First-principles data

Si₂GeN₄ (space group P2₁/m, no. 11) (+2% [010] uniaxial strain) was studied in HSE06@PBE, where its calculated minimum direct band gap equals 5.275 eV.
ordered In₀.₇₅Ga₀.₂₅Sb (space group Cm, no. 8) ((001) biaxial strain, ε = -1.5%) was studied in mBJ (remark: doubtful: the gap is so narrow that the bands may be crossed or inverted), where its calculated minimum direct band gap equals 0.110 eV.
Within HSE06, a 2D sheet of GeSnF₂I₂ is found to have a calculated minimum direct band gap of 2.848 eV.
YScN2 (space group P-3m1) was studied in HSE06 (remark: doubtful: the step to a band edge, which was taken from another method's bands, may not hold here), where its calculated minimum direct band gap equals 1.540 eV.
Within HSE03, GeO₂ (space group I4₁/amd, no. 141) is found to have a calculated minimum direct band gap of 5.011 eV. Measurements on GeO2 (rutile, P42/mnm) find a band gap of 4.68 eV (10 K, optical absorption).
Within PBE0@PBE, ReO3-type WO₃ is found to have a calculated minimum direct band gap of 3.829 eV. Experimentally, WO3 (P21/c) has a smallest direct gap of 3.5 eV (direct optical gap, photoelectrochemical).
ordered W₀.₅Mo₀.₅Se₂ (space group P6̄m2, no. 187) ((0001) biaxial strain, ε = -1%) was studied in GW (G0W0@PBE), where its calculated minimum direct band gap equals 1.895 eV. Measurements on unstrained W0.5Mo0.5Se2 (alloy, P63/mmc) find a smallest direct gap of 1.6 eV (80 K, reflectance).
Within r2SCAN+rVV10, PbSe₂O₅ (space group P2₁/c, no. 14) (uniaxial [010] strain of -1.5%, laterally clamped) is found to have a calculated minimum direct band gap of 3.620 eV.
Within GW (G0W0@PBE), PbTiO₂Te (space group P4mm, no. 99) is found to have a calculated minimum direct band gap of 1.641 eV.
ordered WSe₀.₅Te₁.₅ (space group P3m1, no. 156) ((0001) biaxial strain, ε = -1.6%) was studied in HSE06@PBE, where its calculated minimum direct band gap equals 1.552 eV.
AlB₃N₄ (space group C2/m, no. 12) (P = 6 GPa) was studied in HSE06@PBE, where its calculated minimum direct band gap equals 3.452 eV.
rhombohedral BaTiO₃ (P = 12 GPa) was studied in HSE03, where its calculated minimum direct band gap equals 3.373 eV. Experiment gives BaTiO3 (tetragonal, P4mm) at ambient pressure a smallest direct gap of 3.05 eV (single crystal, 298 K, from k^2 extrapolation, optical absorption edge).